Calculated properties

calcium palladium oxide (Ca2Pd2O5) [P2_1/m] / r²SCAN / enthalpy of formation: -1.7 eV per atom
intermetallic SrAgBi [Pnma] / r2SCAN+rVV10 / enthalpy of formation: -0.7 eV per atom
GeTa2O7 [C2] / r2SCAN+rVV10 / enthalpy of formation: -2.7 eV per atom
iron molybdenum oxide (FeMo2O4) [I4_1/amd] / r2SCAN+U / largest altermagnetic splitting between spin-up and spin-down bands: 0.39 eV / mean altermagnetic band splitting: 0.038 eV / energy gain of the most stable altermagnetic configuration over the lowest non-altermagnetic one: 1.7 meV per magnetic atom
chromium rhenium fluoride (CrReF7) [C222_1] / r2SCAN+U+rVV10 / theoretical density: 5.78 g/cm3
ilmenite-type CaSnO3 / r²SCAN / cell volume per atom: 13 Å³/atom; vs expt.: volume = 13.29 Å³/atom (diffraction)
monoclinic BaBiO3 [C2/m] / r²SCAN / cell volume per atom: 17 Å³/atom; vs expt.: volume = 16.51 Å³/atom (diffraction)
manganese palladium aluminum germanide (Mn2Pd2AlGe) [P4/mmm] / r²SCAN / cell volume per atom: 15 Å³/atom
lithium barium boride (Li5Ba4B30) [P4/m] / GGA-PBEsol (remark: the magnetic order is undecided) / magnetic moment: 0.0 μB/atom
intermetallic Li3ScNi2 [Cm] / r²SCAN / enthalpy of formation: -0.2 eV per atom
Ni2FeSbO6 [R3] / r2SCAN+U / enthalpy of formation: -1.5 eV per atom
intermetallic Nd2PdPb [I4/mmm] / r²SCAN / theoretical density: 9.10 g/cm3 / E_hull (compound itself excluded from the hull): 156 meV/atom / electronic DOS g(EF): 0.55 per eV per atom
NaCaY2Mn2Zr2O12 [Cc] / r²SCAN / maximum local magnetic moment: 3.14 μ_B / volume magnetization μ0M: 0.35 T / energy gain of the FM state over the most stable alternative spin configuration: 3 meV per magnetic atom
NiTeO3 [R-3] / r2SCAN+rVV10 / magnetic moment: 0.0 μB/atom
CuAlSi2N4(110) slab [I-4] / r²SCAN / E_surf: 3.2 J/m^2
barium titanium nitride (Ba3TiN3) [P6_3/m] / r²SCAN / modulus of rigidity (G): 12 GPa / E: 31 GPa
manganese iron hydride (MnFe6H) [I4/mmm] / r²SCAN / maximum local magnetic moment: 3.04 μ_B / volume magnetization μ0M: 2.57 T / absolute spin polarisation at the Fermi level: 62 % / energy gain of the FM state over the most stable alternative spin configuration: 7 meV per magnetic atom
Y2TaPdS6 [R-3m] / r2SCAN+rVV10 / theoretical density: 5.04 g/cm3 / E_hull (compound itself excluded from the hull): 296 meV/atom / cohesive energy of the solid: 5.37 eV per atom / electronic DOS g(EF): 0.42 per eV per atom
yttrium cobalt titanium iodide (YCoTiI7) [C2/m] / r2SCAN+U+rVV10 / cell volume per atom: 36 Å³/atom
cobalt hafnium oxide (CoHf2O5) [P2_1/m] / r2SCAN+U / calculated bandgap: 3.3 eV
Mn6SiB2 [Immm] / r²SCAN / cell volume per atom: 10 Å³/atom
GdAc5O8 [P3m1] / r²SCAN / cell volume per atom: 20 Å³/atom
CuCo2FeO5 [C2/m] / r2SCAN+U / enthalpy of formation: -1.2 eV per atom
CO2 [Pa-3] / HSE / calculated smallest direct gap: 8.73 eV